Calculated properties

AlS, two-dimensional (2D) nanosheet by HSE06@PBE → calculated direct band gap 3.840 eV
trigonal ordered CdS0.5Se0.5 (P3m1, no. 156) by DFT-PBEsol (remark: without LO-TO splitting) → ω_max(Γ) 263 1/cm
Na4TeO5 (P-1), at 12 GPa by HSE06@PBE → calculated electronic band gap 4.25 eV
MgSiN2 (P-6m2) by DFT-PBEsol → average DOS within approximately ±0.2 eV of the Fermi level 0.628 states/eV per atom, Fermi velocity averaged over the Fermi surface 2.107 10⁵ m/s
Ga3AlP2As2 (Pm), +0.8% biaxial strain in the (001) plane by GFN1-xTB (tight binding) → volume per atom 22.9 Å³/atom
ordered Ge0.5Sn0.5I2, two-dimensional (2D) nanosheet, -1.5% biaxial strain in its plane by HSE06+D3(BJ) → calculated electronic band gap 2.58 eV
orthorhombic K2NaGaAs2 (Ibam, no. 72), -3% biaxial strain in the (001) plane, other dimensions held by DFT-PBEsol → lowest zone-center optical phonon frequency (negative if imaginary) 77.62 1/cm
Zr2NbN3 (P-3m1), +1% biaxial strain in the (0001) plane by PET-MAD-S 1.6 (machine-learned potential) → E_strain 2.481 meV atom⁻¹, average in-plane stress (tensile positive) 3.496 GPa
4H-SiC (P63mc), +1.5% biaxial strain in the (0001) plane by PET-OMAD-S+D3(BJ) (machine-learned potential) → volume per atom 10.4 Å³/atom; vs experiment: unstrained SiC (R3m): volume 10.35 Å³/atom (diffraction)
hexagonal TiMoN2 (P-6m2, no. 187), +1% biaxial strain in the (0001) plane by DFT-PBEsol → average DOS within approximately ±0.2 eV of the Fermi level 0.366 states/eV per atom, Fermi velocity averaged over the Fermi surface 2.030 10⁵ m/s, E_strain 4.472 meV atom⁻¹, average in-plane stress (tensile positive) 7.326 GPa
KSnP (P63mc) by DFT-PBEsol → hole conductivity effective mass (directional harmonic mean) 0.383 m₀, polycrystalline shear modulus in the Voigt-Reuss-Hill approximation 20.03 GPa, polycrystalline Young's modulus (Hill) 49.55 GPa, C11 67.97 GPa, C12 20.34 GPa
orthorhombic ordered Ta0.5Nb0.5N (Pmm2, no. 25) by DFT-PBEsol (remark: doubtful: it includes the strain energy of another functional's geometry) → formation energy per atom -1.36 eV per atom
bcc Nb, +2% biaxial strain in the (001) plane, other dimensions held by MEAM (force field) → E_strain 16.38 meV atom⁻¹, average in-plane stress (tensile positive) 6.978 GPa
hexagonal TaWCo6 (P-6m2, no. 187), -1% uniaxial strain along [0001] by DFT-PBEsol → average DOS within approximately ±0.2 eV of the Fermi level 0.946 states/eV per atom, E_strain 1.666 meV atom⁻¹, uniaxial tensile stress (negative in compression) -4.807 GPa
alpha-quartz SiO2 (P3121), +1% biaxial strain in the (11-20) plane by DFT (LDA) → E_strain 0.791 meV atom⁻¹, average in-plane stress (tensile positive) 1.123 GPa
cubic HgSe (Fm-3m, no. 225), on the lattice of PbSe by DFT (LDA) → average DOS within approximately ±0.2 eV of the Fermi level 0.701 states/eV per atom, Fermi velocity averaged over the Fermi surface 5.163 10⁵ m/s, C12 18.97 GPa, C44 15.83 GPa
MoSeTe, sheet by DFT-PBE → ionization potential (IP) 5.01 eV
monoclinic Ta3VO10 (Pm, no. 6), -3% biaxial strain in the (001) plane by DFT-r2SCAN → hole conductivity effective mass (directional harmonic mean) 2.119 m₀, E_strain 28.66 meV atom⁻¹, average in-plane stress (tensile positive) -11.85 GPa
tetragonal FePtNi6 (P4/mmm, no. 123) by optB88-vdW → average DOS within approximately ±0.2 eV of the Fermi level 1.288 states/eV per atom, spin polarisation near the Fermi level -64.18 %, largest local magnetic moment (spin contribution) 2.824 Bohr magnetons
orthorhombic InGa5As6 (Pmm2, no. 25) by DFT (LDA) (remark: doubtful: the gap is so narrow that the bands may be crossed or inverted) → calculated direct band gap 0.046 eV
rhombohedral ordered AlP0.75Sb0.25 (R3m, no. 160), -1% uniaxial strain along [0001] by GFN1-xTB (tight binding) → E_strain 0.820 meV atom⁻¹, uniaxial tensile stress (negative in compression) -1.172 GPa
collapsed tetragonal LaFe2As2 by AM05 → volume per atom 16.8 Å³/atom
PtMoS2Te2 (P3m1) by PBE+D3(BJ) → formation energy per atom -0.26 eV per atom
KMnSO4 (Pnma) by PBE+U → calculated E_g sampled on the k-grid (possibly larger than the full-zone gap, set to 0 when less than 0.1 eV) 1.36 eV
trigonal Ba2SbNbTe6 (P-3m1, no. 164) by DFT-r2SCAN → volume per atom 37.0 Å³/atom
orthorhombic ordered AlP0.875As0.125 (Pmm2, no. 25), +2% uniaxial strain along [010] by DFT-PBEsol → electron effective mass m* 0.33 m₀
orthorhombic LiInHf2O6 (Pmm2, no. 25), at 3 GPa by DFT-PBEsol → longest O–X distance (X = first-shell neighbor) 2.298 Å, relative volume change -3.078 %
Sn2CO2, two-dimensional (2D) nanosheet, +3% biaxial strain in its plane by DFT-PBEsol → mean normal membrane stress (tension positive) 3.027 N/m
Hf3Au4 (R-3) by DFT-r2SCAN → average DOS within approximately ±0.4 eV of the Fermi level 0.747 states/eV per atom
trigonal In3PAsSb (P3m1, no. 156), +1.5% shear strain between [1-100] and [0001] by MACE-MPA-0 (machine-learned potential) → E_strain 0.346 meV atom⁻¹, shearing stress 0.241 GPa
tetragonal SrAg2As2 (I4/mmm, no. 139) by MACE-MPA-0 (machine-learned potential) → volume per atom 22.7 Å³/atom
rhombohedral CsMnAs3O9 (R3, no. 146) by PBE+U → net spin moment 0.00 μ_B/atom